Computed values

- MgGa [R-3m]: r2SCAN volume per atom 19.2 A^3/atom [observed: MgGa (I41/a): volume 19.16 Å³/atom (diffraction)]
- AlBiO3 [C2/m], -1% biaxial strain in the (001) plane: r2SCAN+D4 volume per atom 11.9 A^3/atom